VO2 (Imma, orthorhombic)
functional: SevenNet-l3i5 (machine-learned potential)
average volume per atom: 16.7 A^3/atom
measured: VO2 (P21/c): volume 9.79 Å³/atom (diffraction)

cubic GeS (Fm-3m, cubic)
functional: vdW-DF-C09
average volume per atom: 19.7 A^3/atom
measured: GeS (Pnma): volume 20.54 Å³/atom (diffraction)

Co2RhNiP2 (P-62m, hexagonal), +1% uniaxial deformation along [0001]
functional: DFT (PBE)
average volume per atom: 11.7 A^3/atom

NbSi3C2Ge2 (P3m1, trigonal)
functional: GFN1-xTB (tight binding)
average volume per atom: 15.3 A^3/atom